DFT results

DFT-r2SCAN run on Hf2ZrN4 (Cmcm) finished: computed Eg (direct) = 0.49 eV
DFT-r2SCAN run on (131) Na3Sr2TaO6 surface (C2/m) (remark: on (131), with the saddle 0.08 eV below the gas) finished: kinetic barrier to dissociative adsorption of H2 gas with the r2SCAN meta-GGA = 0 eV
PBEsol, at 300 K with vibrations run on Ti6O11 (C2/m) finished: atomic volume at 300 K with phonon contributions (PBEsol) = 11.13 A^3/atom; vs measured: volume = 11.48 Å³/atom (diffraction)
DFT-r2SCAN run on (001) Ca4Cd3ZnHf8O24 surface (P-1) finished: ionization potential = 6.81 eV
DFT-r2SCAN run on AlB2-type VB2 finished: volumetric mass density = 5.18 g/cm3, energy relative to the most stable decomposition products = -61 meV per atom, cohesive energy per atom = 6.46 eV atom⁻¹, total density of states (TDOS) at EF = 0.39 per eV per atom; vs measured: density = 5.05 g/cm³, cohesive energy = 438.2 kcal/mol (derived from formation enthalpy at 298 K)
DFT-r2SCAN run on Hf9Ta7N24 (R3) finished: formation energy per atom = -1.58 eV atom⁻¹
r2SCAN+U run on β-MnO2 (P42/mnm) finished: formation energy per atom = -1.84 eV atom⁻¹; vs measured: formation enthalpy = -520.3 kJ/mol (pyrolusite, 298 K)
DFT-r2SCAN run on Hf2Ge (I4/mcm) finished: total magnetic moment per atom = 0.00 μB per atom
DFT-PBEsol run on ZrIr (Pnma), (101) surface finished: E_surf = 2.03 J/m2
r2SCAN+rVV10 run on Ba3AgS2 (Cmcm) finished: bulk modulus K = 37 GPa
r2SCAN+rVV10 run on La2SnS5 (Pbam) finished: volumetric mass density = 5.14 g/cm3, energy relative to the most stable decomposition products = -30 meV per atom, cohesive energy per atom = 5.22 eV atom⁻¹
DFT-r2SCAN run on SrGeN2 (P2_1/c) finished: shear elastic modulus = 33 GPa, Young's modulus (Y) = 88 GPa
DFT-r2SCAN run on RuPdCu (R-3m) finished: computed energy gap = 0.00 eV
r2SCAN+rVV10 run on ZrTe (P-6m2) finished: computed energy gap = 0.00 eV
DFT-r2SCAN run on (100) V2MnSi6 surface (C222) finished: E_surf = 2.02 J/m2
DFT-r2SCAN run on (111) Co2WAl surface (Fm-3m) finished: E_surf = 2.69 J/m2
r2SCAN+rVV10 run on Bi6CuZr6S19Cl5 (Pmn2_1) finished: formation energy per atom = -1.21 eV atom⁻¹
DFT-r2SCAN run on (-221) Zr16AsO31 surface (P1) finished: E_surf = 0.99 J/m2
DFT-r2SCAN run on (011) Zr3AlGe2Si3 surface (Cmcm) finished: work function = 4.70 eV
RPBE run on (111) ThPd6Sn surface (Fm-3m) finished: RPBE adsorption energy of H = -0.35 eV
DFT-r2SCAN run on Nb2Mo2MnBeAlSi (Fmmm) finished: shear elastic modulus = 103 GPa, Young's modulus (Y) = 260 GPa
r2SCAN+D4 run on ThTe2 (P-62m) finished: computed energy gap = 0.00 eV
DFT-r2SCAN run on RaCu2ThS4 (C2/m) finished: computed energy gap = 1.24 eV
r2SCAN+rVV10 run on MgCd4O5 (I4/mmm) finished: formation energy per atom = -1.59 eV atom⁻¹